DFT results

At the CAM-B3LYP level, Sb incorporated on the Po sublattice in FrLiZnPo₂ [I-4m2] (1 in 10) shows a calculated widest band gap in the vicinity of the Fermi level of 3.198 eV, a calculated energy of the lowest unoccupied state relative to the highest occupied state of 3.198 eV, a total spin moment per cell of 1 Bohr magnetons and a largest single-site spin moment (m_max) of 0.374 Bohr magnetons.
According to vdW-DF2, a neutral Pb vacancy (next to 1 S and 5 Se) in Pb₅SSe₃Te [I4mm] (30-atom cell) has a calculated widest band gap in the vicinity of the Fermi level of 0.718 eV and a calculated energy of the lowest unoccupied state relative to the highest occupied state of 0.000 eV.
According to hybrid DFT (HSE06), Al6NP4As [Pm] has a calculated widest band gap in the vicinity of the Fermi level of 0.931 eV and a calculated energy of the lowest unoccupied state relative to the highest occupied state of 0.931 eV.
At the DFT (r2SCAN) level, Br incorporated on the Cl sublattice in a sheet of CoO₈Cl₂ (1 in 6) shows a calculated widest band gap in the vicinity of the Fermi level of 1.835 eV and a calculated energy of the lowest unoccupied state relative to the highest occupied state of 1.835 eV.
At the hybrid DFT (HSE06) level, P incorporated on the O sublattice in SrBi₂O₆ [P-31m] (1 in 18) (remark: doubtful) shows a calculated widest band gap in the vicinity of the Fermi level of 0.926 eV. In the lab, undoped SrBi2O6 (P-31m) shows an optical gap of 2.0 eV (diffuse reflectance).
At the optB88-vdW level, Te incorporated on the P sublattice (site 2 of 4) in Ga₃Al₄P₄As₃ [R3m] (1 in 12) shows a calculated widest band gap in the vicinity of the Fermi level of 1.061 eV and a calculated energy of the lowest unoccupied state relative to the highest occupied state of 0.000 eV.
At the hybrid DFT (HSE06) level, Ag incorporated on the Cd sublattice (site 1 of 2) in ordered Cd₀.₇₅Zn₀.₂₅Te [P-4m2] (1 in 12) shows a calculated widest band gap in the vicinity of the Fermi level of 1.491 eV and a calculated energy of the lowest unoccupied state relative to the highest occupied state of 0.000 eV.
At the rev-vdW-DF2 level, Ba substituting for Cs in CsRbZn2P2 [P-3m1] (1 in 4) shows a calculated widest band gap in the vicinity of the Fermi level of 0.351 eV and a calculated energy of the lowest unoccupied state relative to the highest occupied state of 0.000 eV.
According to DFT (LDA), a neutral H interstitial in BaMgAsH [P4/nmm] (32-atom cell) has a calculated widest band gap in the vicinity of the Fermi level of 0.576 eV and a calculated energy of the lowest unoccupied state relative to the highest occupied state of 0.000 eV.
At the hybrid DFT (HSE06) level, AcScO3 [Imma] shows a calculated widest band gap in the vicinity of the Fermi level of 5.719 eV and a calculated energy of the lowest unoccupied state relative to the highest occupied state of 5.719 eV.
At the DFT (r2SCAN) level, Tl₆SBr₄ [P4/mnc] shows a calculated widest band gap in the vicinity of the Fermi level of 2.020 eV and a calculated energy of the lowest unoccupied state relative to the highest occupied state of 2.020 eV.
According to DD-RSH-CAM, AlSBr [C2/m] has a calculated widest band gap in the vicinity of the Fermi level of 5.527 eV and a calculated energy of the lowest unoccupied state relative to the highest occupied state of 5.527 eV.
At the hybrid DFT (HSE06) level, Ag4TeO4S [P213] shows a calculated widest band gap in the vicinity of the Fermi level of 1.624 eV and a calculated energy of the lowest unoccupied state relative to the highest occupied state of 1.624 eV.
According to r2SCAN+D3(BJ)-ATM, orthorhombic perovskite KNbO₃ has a calculated widest band gap in the vicinity of the Fermi level of 2.458 eV and a calculated energy of the lowest unoccupied state relative to the highest occupied state of 2.458 eV.
According to r2SCAN+D3(BJ), Re incorporated on the Ga sublattice in chalcopyrite AgGaSe₂ (1 in 8) has a calculated widest band gap in the vicinity of the Fermi level of 0.636 eV and a calculated energy of the lowest unoccupied state relative to the highest occupied state of 0.000 eV. As measured, undoped AgGaSe2 (I-42d) has a band gap of 1.7 eV (optical absorption edge).
At the hybrid DFT (HSE06) level, LiTaCoAl [F-43m] shows a calculated widest band gap in the vicinity of the Fermi level of 1.431 eV and a calculated energy of the lowest unoccupied state relative to the highest occupied state of 1.431 eV.
According to DFT (r2SCAN), Ge incorporated on the vanadium sublattice in MgCo₂V₂O₈ [C2/m] (1 in 4) has a calculated widest band gap in the vicinity of the Fermi level of 0.476 eV and a calculated energy of the lowest unoccupied state relative to the highest occupied state of 0.042 eV.
At the SCAN+rVV10 level, La₂Y₂Zr₃O₁₂ [R-3] shows a calculated widest band gap in the vicinity of the Fermi level of 4.691 eV and a calculated energy of the lowest unoccupied state relative to the highest occupied state of 4.691 eV.
At the TASK level, ZrRuI₆ [P31m] shows a calculated widest band gap in the vicinity of the Fermi level of 1.600 eV and a calculated energy of the lowest unoccupied state relative to the highest occupied state of 1.600 eV.
At the hybrid DFT (HSE06) level, Cs₃Ca₃SeI₈ [P1] (close pair) shows a calculated widest band gap in the vicinity of the Fermi level of 3.000 eV and a calculated energy of the lowest unoccupied state relative to the highest occupied state of 3.000 eV.
According to DD-r2SCANH, MgZrNb₂O₈ [C2] has a calculated widest band gap in the vicinity of the Fermi level of 5.509 eV and a calculated energy of the lowest unoccupied state relative to the highest occupied state of 5.509 eV.
At the hybrid DFT (HSE06) level, MgAl2O4 [Cmcm] shows a calculated widest band gap in the vicinity of the Fermi level of 7.116 eV and a calculated energy of the lowest unoccupied state relative to the highest occupied state of 7.116 eV.
At the GFN1-xTB (tight binding) level, a sheet of Pt3TeS4Se shows a calculated widest band gap in the vicinity of the Fermi level of 1.245 eV and a calculated energy of the lowest unoccupied state relative to the highest occupied state of 1.245 eV.
At the PBEsol+D3(BJ) level, CsRbBi₂S₄ [C2] shows a calculated widest band gap in the vicinity of the Fermi level of 1.815 eV and a calculated energy of the lowest unoccupied state relative to the highest occupied state of 1.815 eV.